Zn₂Sn₂Bi₃As in No. 5 was studied in DFT (r2SCAN) (remark: without LO-TO splitting), where its highest phonon wavenumber at q = 0 (without LO–TO splitting) equals 224 cm⁻¹. Within DFT-LDA, SrGeS₂ in No. 166 (remark: doubtful: it includes the strain energy of another functional's geometry) is found to have a ΔHf of -1.23 eV/atom. Al₄P₂AsSb in No. 25 was studied in DFT (r2SCAN) (remark: doubtful: it includes the strain energy of another functional's geometry), where its ΔHf equals -0.56 eV/atom. Within AM05, PtAlGe in F-43m (remark: doubtful) is found to have a D(E) averaged from about 0.4 eV below to about 0.4 eV above EF of 0.316 states/eV per atom. Within DFT (PBEsol), Sr₂PdAg in No. 123 is found to have a Debye characteristic temperature from elastic data of 194.9 K. Within hybrid DFT (HSE06), rock-salt SrO is found to have a calculated E_gap of 4.79 eV. Experiment gives SrO (Fm-3m) a band gap of 6.0 eV. Within PET-OMAD-S (machine-learned potential), Hf₂CdC in No. 160 (remark: without LO-TO splitting) is found to have a highest phonon wavenumber at q = 0 (without LO–TO splitting) of 611 cm⁻¹. Within BLYP, AgCu₂VSe₄ in No. 111 is found to have a mean atomic volume of 27.6 A^3/atom. Within DFT (PBEsol), vacancy-ordered double perovskite Rb₂TiCl₆ is found to have a mean atomic volume of 26.9 A^3/atom. In experiments on it, the volume is 27.13 Å³/atom (diffraction). Within hybrid DFT (HSE06), Co₃Ge in No. 221 (remark: without LO-TO splitting) is found to have a highest phonon wavenumber at q = 0 (without LO–TO splitting) of 277 cm⁻¹. Within PET-MAD-S 1.6 (machine-learned potential), Ti₄MoWC₄ in No. 6 (under biaxial strain of -1.5% in the (001) plane) is found to have a lowest zone-center optical phonon frequency (negative if imaginary) of 116.3 cm⁻¹. VZnGa₂ in No. 123 was studied in hybrid DFT (HSE06) (remark: without LO-TO splitting), where its highest phonon wavenumber at q = 0 (without LO–TO splitting) equals 247 cm⁻¹. Ra₂SrCaBr₈ in No. 12 (under uniaxial strain of +1% in the [010] direction) was studied in DFT (PBEsol), where its calculated min. direct gap equals 4.196 eV. Within DFT (PBEsol), ScPt₂Sn in No. 123 is found to have a calculated E_gap of 0.00 eV. Sr3SeTe2 in Immm was studied in DFT (r2SCAN), where its reciprocal of the direction-averaged inverse hole effective mass equals 0.424 m_e. W₈SiGe₃ in No. 89 was studied in r²SCAN+SOC, where its mean atomic volume equals 15.0 A^3/atom. CsCa₄As₃ in No. 123 was studied in TPSS (remark: doubtful: it includes the strain energy of another functional's geometry), where its ΔHf equals -0.99 eV/atom. ZrTiNi₂Cu₂In₂ in No. 115 (lattice parameters set to ZrTiPd₂Cu₂In₂ values) was studied in DFT (r2SCAN) (remark: without LO-TO splitting), where its highest phonon wavenumber at q = 0 (without LO–TO splitting) equals 198 cm⁻¹. Sr₃CaN₂F₂ in No. 166 was studied in PET-MAD-S 1.6 (machine-learned potential), where its compression modulus equals 60 GPa. Within DFT (PBEsol), ScPSe₃ in No. 11 is found to have a mean atomic volume of 22.3 A^3/atom. beta-InSe (under uniaxial strain of -1% in the [11̄00] direction) was studied in mBEEF, where its calculated E_gap equals 1.08 eV. Measurements on unstrained InSe (P63/mmc) find a band gap of 1.27 eV (300 K, optical absorption). Within DFT (PBEsol), LaMoN₃ in No. 26 (remark: doubtful: it relaxed to a cell whose proportions differ from the given one's by over 8%) is found to have a calculated E_gap of 0.29 eV. Within SCAN+rVV10, Sn2AsSe in R-3m is found to have a D(E) averaged from about 0.2 eV below to about 0.2 eV above EF of 0.529 states/eV per atom and an average Fermi velocity of 7.076 10⁵ m/s. scheelite-type CaMoO₄ in No. 88 (under biaxial strain of +1% in the (110) plane) was studied in MACE-MPA-0 (machine-learned potential), where its energy difference ΔE with respect to the unstrained lattice equals 0.986 meV/atom and its mean biaxial stress (tension positive) equals 1.130 GPa. Ti₃Bi₂ in No. 166 was studied in DFT (r2SCAN), where its a equals 5.947 Å, its lattice parameter c equals 20.89 Å, its density equals 8.744 g/cm^3 and its mean NN distance equals 2.872 Å. Within SevenNet-l3i5 (machine-learned potential), ScPd₅P in No. 123 is found to have a lowest zone-center optical phonon frequency (negative if imaginary) of 83.13 cm⁻¹. Within DFT (r2SCAN), HgAu₅Cu₂ in No. 139 is found to have a D(E) averaged from about 0.4 eV below to about 0.4 eV above EF of 0.282 states/eV per atom and a Γ-point frequency of the computational cell's topmost phonon branch of 174.8 cm⁻¹. cubic Nb₃Sn (under uniaxial strain of -0.8% in the [001] direction) was studied in r²SCAN-L, where its D(E) averaged from about 0.2 eV below to about 0.2 eV above EF equals 1.387 states/eV per atom. Within MACE-MPA-0 (machine-learned potential), MoPt₂Au₂ in No. 164 (remark: without LO-TO splitting) is found to have a highest phonon wavenumber at q = 0 (without LO–TO splitting) of 162 cm⁻¹. BaAg₂SiS₃Se in No. 8 was studied in BLYP, where its conduction-band effective mass equals 0.20 m_e. AgGaSiSe₄ in No. 82 was studied in DFT (PBEsol), where its static relative permittivity equals 10.4. Within OFR2, KTlSe₃ in No. 36 is found to have a ΔHf of -0.57 eV/atom.